Formula  Symmetry  System  observed  Method  Remark  Result
Al2PAs  P3m1  -  -  HISS  -  calculated band gap Eg 2.6 eV
Mg2YFe2  I4/mmm  -  -  GGA-PBEsol  without LO-TO splitting  top zone-centre optical mode 347 cm^-1
RbAlSbH  P3m1  -  -  r2SCAN0  -  calculated band gap Eg 3.3 eV
Ti4MoPd3  P4/mmm  -  -  WC  doubtful: it includes the strain energy of another functional's geometry  E_f -0.5 eV per atom
Al3BP3Sb  P3m1  at 6 GPa  -  HSE06  -  calculated band gap Eg 0.0 eV
FeCuC5N6O  I4mm  +2.4% biaxial strain in the (001) plane, other dimensions held  -  HSE06  -  lowest Γ-point phonon frequency excluding acoustic modes (imaginary reported as negative) 47.38 cm^-1
TiNbSiC  P-3m1  -  -  PET-OMat-S (machine-learned potential)  -  E_f -0.7 eV per atom
NiTa2O6  C2/m  -  NiTa2O6 (tri-rutile, P42/mnm): ordered moment = 1.93 μB (for Ni, 2 K, neutron powder diffraction)  LC-ωPBE  -  maximum local spin moment 1.765 μ_B
Zr2Mo3Ir  R-3m  +4.5% shear deformation between [11-20] and [1-100]  -  GGA-PBEsol  -  density of states within about 0.2 eV of the Fermi energy 0.765 states/eV per atom; strain energy Es 7.602 meV/atom; shear stress σs 3.050 GPa
Ca4AlAs  P4/mmm  -  -  r²SCAN  -  calculated band gap Eg 0.0 eV
Al3B3As4Sb2  P3m1  -1.5% biaxial strain in the (0001) plane  -  SG4  without LO-TO splitting  top zone-centre optical mode 620 cm^-1
Sr4TeSe3  Pmmm  -  -  MACE-MPA-0 (machine-learned potential)  -  V/N 33 Å^3/atom